Simulation summary

Compound & Symmetry & Case & measured & Theory & Remark & Result \\
\hline
TaWS$_{2}$Te$_{2}$ & P3m1, trigonal & - & - & r2SCAN+rVV10 & - & formation energy -0.6 eV per atom \\
GeS$_{2}$ (germanium(IV) sulfide) & I$\bar{4}$2d, tetragonal & biaxially strained by +1.2% in the (110) plane & - & HSE06 & - & lowest optical phonon at the zone centre (negative if imaginary) 94.18 cm⁻¹ \\
TaW$_{3}$Mo$_{4}$ & Pmmm, orthorhombic & - & - & r2SCAN & - & density 14.51 g/cm³; mean distance to the nearest neighbour 2.732 Å; lattice constant a 3.173 Å; lattice constant b 4.488 Å; lattice constant c 8.973 Å; mean distance from the W site to its first shell of neighbours 2.886 Å \\
CdZnPb2Sb4 & I-4 & - & - & r2SCAN & - & volume 35 Å³ per atom \\
In$_{2}$AlNAs$_{2}$ & P3m1, trigonal & - & - & r2SCAN & - & density of states within about 0.2 eV of the Fermi level 0.099 states/eV per atom \\
GaIn$_{4}$As$_{4}$N & Imm2, orthorhombic & - & - & PET-OMat-S (machine-learned potential) & - & formation energy -0.1 eV per atom \\
HfZr$_{2}$B$_{6}$ & P6/mmm, hexagonal & - & - & LDA & - & volume 10 Å³ per atom \\
YB & R-3m & - & - & PBEsol & - & volume 17 Å³ per atom \\
cubic magnesium peroxide & - & - & - & r2SCAN+D3(BJ)-ATM & - & mean electronic relative permittivity 2.850; long-wavelength refractive index (mean over directions) 1.688; birefringence (extraordinary less ordinary index) 0.000 \\
Pd3AgAu2O6 & P2/m & - & - & PBEsol & - & formation energy -0.3 eV per atom \\
MgSnF$_{6}$ (magnesium hexafluorostannate) & R$\bar{3}$, rhombohedral & - & - & evGW0@r2SCAN & - & calculated band gap 10.6 eV \\
SrTaNO$_{2}$ & P4mm, tetragonal & - & SrTaNO2 (alloy, I4/mcm): band gap 2.11 eV & M06-HF & - & calculated band gap 8.6 eV \\
NbPdAl & P6$_{3}$/mmc, hexagonal & - & - & rSCAN & - & volume 16 Å³ per atom \\
PbTaNbO6 & Cm & - & - & rVV10 & doubtful: it includes the strain energy of another functional's geometry & energy of mixing from PbNb2O6 and PbTa2O6 in the C2/m structure -1.020 meV/atom \\
Zn$_{2}$STe & R3m, rhombohedral & - & - & Stillinger-Weber (force field) & - & volume 24 Å³ per atom \\
InGa$_{2}$AlO$_{6}$ & R$\bar{3}$, rhombohedral & biaxially strained by -0.75% in the (0001) plane & - & DD-RSH-CAM & - & calculated smallest direct gap 6.429 eV \\
Nb5Cr & Cmmm & - & - & AM05 & - & calculated band gap 0.0 eV \\
YLuInF$_{7}$ & Amm2, orthorhombic & - & - & r2SCAN & - & hole mass (harmonic mean over directions) 3.865 m_e \\
K$_{3}$Ta$_{2}$NbO$_{9}$ & P$\bar{3}$m1, trigonal & - & - & r2SCAN & - & formation energy -2.9 eV per atom \\
MnRuNiAl & F-43m & +2.25% uniaxial strain along [001], other dimensions held & - & SCAN+rVV10 & - & net magnetic moment 1.0 μB per atom \\
Nb$_{5}$Mo$_{3}$ & P4/mmm, tetragonal & - & - & HSE06 & - & density of states within about 0.2 eV of the Fermi level 0.712 states/eV per atom \\
Cd$_{5}$HgO$_{6}$ & C2/m, monoclinic & - & - & r2SCAN & - & lowest optical phonon at the zone centre (negative if imaginary) 83.72 cm⁻¹ \\
InYO$_{2}$ & P6$_{3}$/mmc, hexagonal & at the lattice parameters of InBiO$_{2}$ & - & v2-sregTM & - & density of states within about 0.2 eV of the Fermi level 0.188 states/eV per atom \\
HfSe$_{2}$Br$_{2}$ & C2/m, monoclinic & - & - & HSE06+D3 & - & calculated smallest direct gap 2.163 eV \\